Simulation summary

Crystal  Space group  System  Functional  Computed widest gap near the Fermi level [eV]  Computed gap between filled and empty levels [eV]  lab value
Sn3S5Se  P3m1  -  PBE+D3(BJ)  0.765  0.765  -
stishovite (silicon(IV) oxide)  P42/mnm  -  LDA  5.672  5.672  optical gap = 8.75 eV (single crystal, 290 K, optical absorption threshold)
CuPt-ordered GaAlAs2  -  substitutional zinc on the gallium site (Zn_Ga), 1 in 7  LDA  0.593  0.000  -
β-Si3N4  P63/m  neutral N vacancy (site 2 of 2), 42-atom cell  PBE  2.356  0.000  undoped Si3N4 (amorphous): band gap = 5.0 eV (stoichiometric)
chalcopyrite AgInSe2  I-42d  Pb substituting for Ag, 1 in 8  r2SCAN  0.539  0.000  undoped AgInSe2 (chalcopyrite, I-42d): band gap = 1.2 eV (298 K)
defect chalcopyrite zinc gallium sulfide  I-4  substitutional cadmium on the zinc site (Cd_Zn), 1 in 5  HSE06@PBE  3.409  3.409  -
SnOS  P213  -  HSEsol  0.590  0.590  -
In2SeS  R3m  -  HSE06@PBE  1.124  1.124  -